Simulation summary

Compound	Symmetry	System	experimental value	Functional	Remark	Result
Al2SiTe	I-42d	-	-	r2SCAN's bands fitted to HSE06's (with spin-orbit coupling)	-	SOC-included HSE06 gap of the input bands 1.39 eV
sodium ditungstate	Cmc21	-	-	r2SCANh	without LO-TO splitting	highest Γ-point phonon frequency 992 cm-1
BaSrO2	R-3m	-	-	r2SCANh	-	calculated VBM–CBM gap 3.80 eV
Ga2SbP	P-4m2	(1 0 0) surface plane	-	r2SCAN	-	surface energy γ 0.62 J m-2
Cs2Cd2S3	C2/m	-	-	r2SCAN	-	largest principal value of the r2SCAN BTE lattice thermal conductivity tensor at room temperature 0.77 W/mK
SrGa2As2	P2/m	-	-	r2SCAN+rVV10	-	formation energy per atom -0.79 eV per atom
UGa2	P6/mmm	-	volume = 20.52 Å³/atom (diffraction)	r2SCAN	-	average volume per atom 21.3 Å^3/atom
Sc3Tc	P63/mmc	-	-	r2SCAN	-	calculated VBM–CBM gap 0.00 eV